First-principles data

formula	space group	system	functional	remark	result	lab value
Na4H3F	No. 123	applied [110]–[001] shear of +1.5%	PBEsol0	-	calculated VBM–CBM gap 5.68 eV	-
ZrSSe	-	two-dimensional crystal	MS2	-	mh* (harmonic average over directions) 0.230 m₀	-
Hf2VTiSi4	No. 6	-	rev-vdW-DF2	doubtful: it includes the strain energy of another functional's geometry	formation energy per atom -0.63 eV atom⁻¹	-
Mg3ZnO4	No. 221	-	GGA-PBEsol	-	calculated VBM–CBM gap 2.24 eV	-
PbSrHfSnO6	Pmmm	at 12 GPa	GGA-PBE	-	calculated VBM–CBM gap 3.50 eV	-
IrPd3Si4	No. 99	-	GGA-PBE	-	density of states within about 0.2 eV of the Fermi energy 0.208 states/eV per atom	-
TiSnTe4	No. 10	-	r2SCAN+D3(BJ)-ATM	-	softest optical mode frequency at q = 0 (negative if unstable) 43.62 cm-1	-
SnGe	No. 119	-	PET-OMAD-S (machine-learned potential)	-	atomic volume 22.5 A^3/atom	-
LuZr	No. 8	-	GGA-PBEsol	-	atomic volume 24.6 A^3/atom	-
RbWN2F	P4/mmm	-	rSCAN	-	density of states within about 0.2 eV of the Fermi energy 0.350 states/eV per atom	-
Mn3PtO	No. 115	-	GGA-PBEsol	-	magnetic moment 0.00 μB/atom	-
Pb3ZrTi2O9	No. 99	(001) biaxial strain, ε = -3%	GGA-PBEsol	-	CBM effective mass 0.85 m₀	-
Sb2OTe2	-	two-dimensional crystal, +0.75% in-plane biaxial strain	GGA-PBE	-	ionization energy 4.65 eV	-
NbGe2	I4/mmm	-	GGA-PBE	without LO-TO splitting	highest optical phonon frequency at Γ 214 cm-1	-
cubic sodium niobate	-	-	GGA-PBE	doubtful: it includes the strain energy of another functional's geometry	formation energy per atom -2.46 eV atom⁻¹	NaNbO3 (orthorhombic, Pbcm): formation enthalpy = -1287 kJ/mol (298 K)
VIr2TaO8	Cmm2	-	r²SCAN	-	formation energy per atom -1.95 eV atom⁻¹	-
Ba2ZrPbO6	P4/mmm	-	LAK	doubtful: it includes the strain energy of another functional's geometry	formation energy per atom -2.74 eV atom⁻¹	-
Ta5NbN6	No. 25	-	LDA	doubtful: it includes the strain energy of another functional's geometry	formation energy per atom -1.61 eV atom⁻¹	-
InGa3AlP5	No. 160	(0001) biaxial strain, ε = +0.75%	GGA-PBEsol	without LO-TO splitting	highest optical phonon frequency at Γ 447 cm-1	-
Mg2SnGeO4	No. 8	-3% axial strain in the [100] direction	LDA	-	calculated VBM–CBM gap 1.69 eV	-
FePtNi6	No. 123	+1% equibiaxial strain in (110), other strain components zero	GGA-PBEsol	-	magnetic moment 0.86 μB/atom	-
Cu2InGaO4	No. 164	applied [1-100]–[0001] shear of +3.38%	SevenNet-l3i5 (machine-learned potential)	-	softest optical mode frequency at q = 0 (negative if unstable) 45.95 cm-1	-
Ti4S4Te3Se	-	two-dimensional crystal	HSE	-	calculated VBM–CBM gap 0.15 eV	-
D019 Ti3In	-	-	GGA-PBEsol	doubtful: differences from other cells or methods may come from unequal k-meshes, smearings or other settings; without LO-TO splitting	highest optical phonon frequency at Γ 267 cm-1	-
PtCu2	No. 12	-	GGA-PBE	-	formation energy per atom -0.13 eV atom⁻¹	-
SnSiO4	No. 65	at the lattice parameters of TiSiO4	HSEsol	-	calculated direct band gap 4.627 eV	-
quartz (silica)	No. 154	(0001) biaxial strain, ε = +1.2%	HSE06@PBE	-	calculated direct band gap 7.778 eV	unstrained SiO2 (P42/mnm): optical gap = 8.75 eV (single crystal, 290 K, optical absorption threshold)
SbBN2	No. 12	-	B3LYP	-	calculated direct band gap 1.834 eV	-
cubic perovskite lead metastannate	-	-	GGA-PBE	-	polycrystalline shear modulus in the Voigt-Reuss-Hill approximation 79.28 GPa; E_Hill 198.3 GPa; C11 238.7 GPa; C12 79.50 GPa; C44 79.06 GPa	-
InGa2P3	No. 156	-	GGA-PBEsol	doubtful	static εr 13.6	-
Sr6GaN5	P63/mcm	+3% biaxial strain in the (0001) plane, other dimensions held	GGA-PBEsol	-	calculated direct band gap 0.343 eV	-
SiGe	Iba2	-	PET-OMAD-S (machine-learned potential)	-	atomic volume 19.3 A^3/atom	-